Simulation summary

compound	space group	case	theory	remark	result	observed
WCo4Cu	No. 216	-	r2SCAN	-	average DOS within approximately ±0.2 eV of the Fermi level 0.940 states/eV per atom	-
MoPd4	No. 139	-	r2SCAN	-	average DOS within approximately ±0.2 eV of the Fermi level 0.918 states/eV per atom	-
V4InAlC2	P-6m2	at 6 GPa	r2SCAN	-	average DOS within approximately ±0.2 eV of the Fermi level 0.592 states/eV per atom	-
Os4IrCoSi2	No. 115	-	PBEsol	-	average DOS within approximately ±0.2 eV of the Fermi level 0.638 states/eV per atom; shear modulus (VRH average) 115.6 GPa; modulus of elasticity (Hill average) 311.6 GPa; C11 431.9 GPa; C12 321.4 GPa; C13 270.0 GPa	-
NiRu	Pm-3m	-	WC	-	average DOS within approximately ±0.2 eV of the Fermi level 1.159 states/eV per atom; mean carrier speed at the Fermi energy 4.200 10⁵ m/s	-
Fe7Pb	I4/mmm	-	LDA	-	average DOS within approximately ±0.2 eV of the Fermi level 0.802 states/eV per atom; spin polarisation near the Fermi level -15.41 %; largest atomic spin magnetic moment 2.489 Bohr magnetons	-
TaV5	P-3m1	-	HSE06	-	average DOS within approximately ±0.2 eV of the Fermi level 1.095 states/eV per atom	-
TiTa2Mo	No. 216	-	rMS-RPBEl	-	average DOS within approximately ±0.2 eV of the Fermi level 1.462 states/eV per atom; mean carrier speed at the Fermi energy 4.651 10⁵ m/s; relative total energy (Immm phase taken as zero) 68.00 meV/atom	-
SnGe3Pb6	I-4m2	-	MS1	-	average DOS within approximately ±0.2 eV of the Fermi level 0.203 states/eV per atom	-
InAlSb2	No. 8	-	AM05	doubtful: it relaxed to a cell whose proportions differ from the given one's by over 8%	average DOS within approximately ±0.2 eV of the Fermi level 0.379 states/eV per atom; mean carrier speed at the Fermi energy 9.482 10⁵ m/s	-
Sc2S	No. 186	-	PBEsol	-	average DOS within approximately ±0.2 eV of the Fermi level 0.883 states/eV per atom	-
Nb4B2SnSe	No. 187	-	PBEsol	-	average DOS within approximately ±0.2 eV of the Fermi level 0.398 states/eV per atom	-
GeS	No. 74	at a pressure of 6 GPa	PBEsol+D3(BJ)+SOC	-	average DOS within approximately ±0.2 eV of the Fermi level 0.056 states/eV per atom	-
CoNi2Al	No. 123	-	LDA	-	average DOS within approximately ±0.2 eV of the Fermi level 1.123 states/eV per atom; mean carrier speed at the Fermi energy 2.187 10⁵ m/s; spin polarisation near the Fermi level -46.48 %; largest atomic spin magnetic moment 0.988 Bohr magnetons; magnetocrystalline anisotropy energy (positive for an easy axis) 0.093 meV/atom; E_MCA/V (easy axis positive) 1.417 MJ/m³	-
Fe6Sc2N	No. 123	constrained to the Fe6Ga2N lattice	HLE17	-	average DOS within approximately ±0.2 eV of the Fermi level 0.604 states/eV per atom; spin polarisation near the Fermi level -72.65 %; largest atomic spin magnetic moment 2.342 Bohr magnetons	-
AlB2-type TaB2	P6/mmm	+3% biaxial strain in the (10-10) plane	HSE06	-	average DOS within approximately ±0.2 eV of the Fermi level 0.296 states/eV per atom; mean carrier speed at the Fermi energy 9.985 10⁵ m/s	-
Si2C3	Imma	on the lattice of Ge2C3	r2SCAN+D3(BJ)-ATM	-	average DOS within approximately ±0.2 eV of the Fermi level 0.269 states/eV per atom	-
EuMgBi2	No. 139	-	v2-sregTM	doubtful: the average over energy may be far from the value at the Fermi level itself, and can even change the other way	average DOS within approximately ±0.2 eV of the Fermi level 1.319 states/eV per atom; spin polarisation near the Fermi level 90.23 %	-
Ca2MgZnN	No. 123	-	r2SCAN	-	average DOS within approximately ±0.2 eV of the Fermi level 0.537 states/eV per atom; shear modulus (VRH average) 39.24 GPa; modulus of elasticity (Hill average) 95.83 GPa; C11 104.5 GPa; C12 25.47 GPa; C13 35.03 GPa	-
W2FeB2	P4/mbm	+0.5% uniaxial strain along [001]	PBEsol	-	average DOS within approximately ±0.2 eV of the Fermi level 0.508 states/eV per atom; spin polarisation near the Fermi level -44.02 %; largest atomic spin magnetic moment 1.509 Bohr magnetons; orbital part of the moment on the most strongly magnetic element 0.106 Bohr magnetons; ΔE vs. the undeformed cell 0.289 meV/atom; uniaxial stress (+ tensile, − compressive) 1.695 GPa	-
MnAs	No. 194	-	PBEsol	-	average DOS within approximately ±0.2 eV of the Fermi level 0.732 states/eV per atom; mean carrier speed at the Fermi energy 3.329 10⁵ m/s; spin polarisation near the Fermi level -16.06 %; largest atomic spin magnetic moment 2.486 Bohr magnetons	ordered moment 3.3 μB (for Mn, 4 K, neutron diffraction)
YRuPO	P4/nmm	-0.5% biaxial strain in the (001) plane	r2SCAN	-	average DOS within approximately ±0.2 eV of the Fermi level 0.278 states/eV per atom; ΔE vs. the undeformed cell 0.701 meV/atom; half-trace of the in-plane stress tensor (compression negative) -1.396 GPa	-
Ba3CoC4	No. 12	-	HSEsol	-	average DOS within approximately ±0.2 eV of the Fermi level 0.287 states/eV per atom	-
LaTiPt2Ge2	No. 164	constrained to the LaTiNi2Ge2 lattice	r2SCAN	-	average DOS within approximately ±0.2 eV of the Fermi level 0.533 states/eV per atom	-